Computed values

Zn₂Gd₅As₃O₅ in P3m1, (112̄0) surface plane; r²SCAN; surface energy σ: 0.93 J m⁻²
Na3Te2Br in R-3c; r²SCAN+rVV10; net spin moment: 0.00 μB/atom
Ruddlesden-Popper Ba2SnO4 in I4/mmm; r²SCAN+rVV10; cell volume per atom: 16.3 Å³/atom [observed: volume 16.17 Å³/atom (diffraction)]
SnPbCaTe₃ in Imm2, temperature: 300; r²SCAN+rVV10; κL along the highest-κ direction at 300 K (r2SCAN, BTE): 1.62 W/m·K; directionally averaged lattice thermal conductivity κl at 300 K for a monoisotopic composition (Peierls–Boltzmann equation, r2SCAN): 1.04 W/m·K; four-phonon contribution to the total scattering rate of heat-carrying phonons at 300 K (BTE, r2SCAN): 24.5 %; r2SCAN BTE mean free path Λ50 at 50% thermal conductivity accumulation at 300 K: 4.2 nm; BTE-calculated LTC along the a axis at 300 K using r2SCAN: 0.79 W/m·K; phonon thermal conductivity along b at 300 K from r²SCAN Boltzmann transport calculations: 1.62 W/m·K
SnPtCdCuO₆ in Pmma, temperature: 300; Boltzmann equation in PET-MAD, on a structure that the potential relaxed and DFT didn't; orientationally averaged κph at T = 300 K from the BTE with MLIP force constants: 13.65 W/m·K; maximum directional lattice thermal conductivity κ_lat at T = 300 K (BTE with MLIP force constants): 20.69 W/m·K; lowest principal lattice thermal conductivity (LTC) at 300 K from a phonon BTE calculation with a machine learning potential (MLP): 8.16 W/m·K; κL,max/κL,min at 300 K (MLIP, BTE): 2.53; Tr(κL)/3 of the isotope-pure crystal at 300 K from the phonon Boltzmann equation with an ML interatomic potential: 13.95 W/m·K; average phonon linewidth-to-frequency ratio at 300 K from the Boltzmann transport equation with a machine-learned interatomic potential: 1.27 %
Ni₂NbZr₃ in Fd3̄m, spin-orbit: if heavy; linear response in r²SCAN; λe-ph: 1.16
SbAsTe2Se in P3m1, (01-13) surface; r²SCAN+rVV10; surface energy σ: 0.33 J m⁻²
Sn₃Pb₂Ba₈Sb₃O₂₄ in Pm3̄m, (310) surface plane; r²SCAN; surface energy σ: 0.95 J m⁻²